First-principles data

compound	space group	system	measured	theory	atomic volume [Å^3/atom]
L21 HfCo$_{2}$Ga	-	-	-	GGA-PBEsol	13.2
KBiSe$_{2}$	R3m	-	KBiSe2 (R-3m): volume = 30.22 Å³/atom (298 K, diffraction)	GGA-PBEsol	30.0
Ag$_{2}$HfCl$_{6}$	P$\bar{3}$1m	-	-	rVV10	25.6
Pb4CdSTe4	R-3m	+3% uniaxial strain along [1-100]	-	r2SCAN meta-GGA	32.0
NaCl-type LaO	-	-	-	r2SCAN meta-GGA	17.1
CoPtB$_{2}$	Amm2	-	-	HSE06 hybrid DFT	9.1
Cs$_{2}$TiSe$_{3}$	Cmcm	-	-	MACE-MPA-0+D3(BJ) (machine-learned potential)	34.4
Zr5Co	P4/mmm	-	-	PET-OMat-S (machine-learned potential)	20.8